Simulation summary

| compound | symmetry | case | theory | remark | result | measured |
|---|---|---|---|---|---|---|
| BaMg2Sb2 | No. 164 | - | PBEsol | - | volume 32 Å³/atom | volume 31.92 Å³/atom (diffraction) |
| Pt3O8 | No. 148 | - | r²SCAN | without LO-TO splitting | highest zone-center phonon 684 cm-1 | - |
| CaCdCu4O6 | No. 25 | -3% biaxial strain in the (100) plane | PBEsol | - | lowest optical phonon at the zone centre (negative if imaginary) 83.77 cm⁻¹ | - |
| MoZr2N | No. 12 | - | PET-OMat-S (machine-learned potential) | - | volume 17 Å³/atom | - |